Simulation summary

1. ZrTeS4 in P2/m, monoclinic, freestanding sheet, 1 layer thick: EV93 (remark: doubtful) electron effective mass 0.52 mₑ
2. TaWMo2P4 in P3m1, (11-20) surface, 4.8 Å film: DFT-HSE06 WF 4.68 eV
3. Mn3Ir3Co3PbSi2 in Imm2, orthorhombic: DFT-PBEsol ΔE_f -0.19 eV atom⁻¹
4. TiNbMo2N4 in P-6m2: MACE-MPA-0 (machine-learned potential) volume 10.2 Å³ per atom
5. Ti3Ga5 in Pmmm, orthorhombic, V_Ga× defect (site 4 of 4), 32-atom supercell, Ga-rich conditions: DFT-PBEsol defect formation energy 1.96 eV
6. SrAg2Zn in R3m: DFT (LDA) C13 30.41 GPa, C33 65.60 GPa, C44 18.22 GPa, Hill-averaged Poisson ratio 0.331, polycrystalline longitudinal elastic wave velocity v_l 3.520 km s⁻¹, transverse wave speed c_T in a polycrystalline solid 1.770 km s⁻¹
7. Rh3Al4 in R-3m, rhombohedral, V_Rh× defect (11-fold site), 28 atoms per supercell: DFT-r2SCAN mean outward relaxation of the nearest neighbours around the defect 0.032 Å, maximum displacement of a host atom from its unrelaxed position 0.178 Å
8. HfO2 in C2/m: DFT-r2SCAN theoretical min. direct gap 5.537 eV [experiment: HfO2 (monoclinic, P21/c): smallest direct gap = 5.61 eV (powder, 300 K, diffuse reflectance)]
9. AgCu2 in Fd-3m, In substituting for Ag, 1 in 8: DFT-r2SCAN unit-cell parameter a 6.899 Å, mean distance between the dopant and its 16 nearest neighbours 2.909 Å, ΔV_atom/V_atom 1.006 %
10. Ba2LaTaO6 in R-3, rhombohedral, Au_Ta defect, 1/4 substitution: BLYP (remark: doubtful: it includes the strain energy of another functional's geometry) energy of substitution 11.21 eV
11. α-Co2Si, Pt_Co defect (site 1 of 2), 1/16 substitution: PBEsol+DMFT largest screened d-shell local moment in the paramagnetic phase 0.320 μ_B, maximum short-time (τ = 0) d-shell moment 1.419 μ_B
12. SrAu4Sn in F-43m, cubic, La_Sr defect, 1/4 substitution: AM05 (remark: doubtful: it includes the strain energy of another functional's geometry) energy of substitution -0.47 eV
13. InS in R-3m, rhombohedral, freestanding sheet, 4L: OFR2 electron effective mass 0.21 mₑ
14. ThSi2-type YSi2 in I41/amd, tetragonal, Nb_Si defect, 1/20 substitution: DFT-r2SCAN average DOS within approximately ±0.4 eV of the Fermi level 0.450 states/eV per atom
15. Cd2HgS2Se(010) slab in Imm2, orthorhombic, slab thickness = 4.2 Å: mBEEF (remark: doubtful: it includes the strain energy of another functional's geometry) surface energy 0.21 J m-2
16. TiTa2Ge3Si3 in C2, monoclinic: DFT-r2SCAN average DOS within approximately ±0.4 eV of the Fermi level 0.266 states/eV per atom
17. ScIn4GaN6 in P3, trigonal, Pb_In defect (site 1 of 2), 1/12 substitution: DFT-r2SCAN unit-cell parameter a 6.052 Å, lattice parameter c 5.604 Å, mean distance between the dopant and its 4 nearest neighbours 2.234 Å, ΔV_atom/V_atom 1.333 %
18. WPd4 in R-3m, rhombohedral, Pt_Pd defect (next to 12 Pd), 1/28 substitution: BEEF-vdW average DOS within approximately ±0.4 eV of the Fermi level 1.124 states/eV per atom
19. B2 NpAs(110) slab, slab thickness = 14.6 Å: MACE-MPA-0 (machine-learned potential) surface energy 0.91 J m-2
20. chalcopyrite ZnSiAs2 in I-42d, Nb substituting for Zn, 10% Nb: PBEsol+DMFT largest screened d-shell local moment in the paramagnetic phase 1.180 μ_B, maximum short-time (τ = 0) d-shell moment 1.901 μ_B
21. LiIr2AgO6 in R3, rhombohedral, V_Li× defect, relative to the pure elements, supercell of 40 atoms: DFT-r2SCAN (remark: doubtful: it includes the strain energy of another functional's geometry) defect formation energy 4.05 eV
22. chalcopyrite CuInSe2, Pt_Cu defect, 1/8 substitution: SevenNet-l3i5 (machine-learned potential) energy of substitution 1.04 eV
23. CsHIF7 in P-1: HSEsol+SOC theoretical min. direct gap 6.047 eV
24. ordered Mg0.5Zn0.5S in P-4m2, tetragonal, As_S defect, 1/16 substitution: DFT-r2SCAN total magnetic moment per cell 1 μ_B, highest spin moment of any atom 0.379 μ_B
25. Al3GaTe10 in P1: rVV10 (remark: doubtful: it relaxed to a cell whose proportions differ from the given one's by over 8%) volume 33.2 Å³ per atom
26. KNOF2 in Pnma, orthorhombic: DFT-PBEsol ΔE_f -1.41 eV atom⁻¹
27. TiNbCo4Al2 in P-4m2, tetragonal: DFT-PBEsol average DOS within approximately ±0.4 eV of the Fermi level 0.834 states/eV per atom
28. Sc6N5 in C2/m: DFT (LDA) average DOS within approximately ±0.4 eV of the Fermi level 0.264 states/eV per atom
29. FePd6Au5 in Cmmm, orthorhombic: DFT-r2SCAN volume 15.8 Å³ per atom
30. Rb2NiBr5(100) slab in I4mm, tetragonal, slab thickness = 18.6 Å: DFT-PBEsol magnetic moment 0.12 μB/atom
31. HfTiMoNi in F-43m, (110) surface, 4.4 Å film: HISS WF 4.00 eV
32. ordered Ga0.75Al0.25P0.5As0.5 in Amm2, orthorhombic, As_i× defect, relative to the pure elements, supercell of 32 atoms: DFT-HSE06 (remark: doubtful: it includes the strain energy of another functional's geometry) defect formation energy 3.66 eV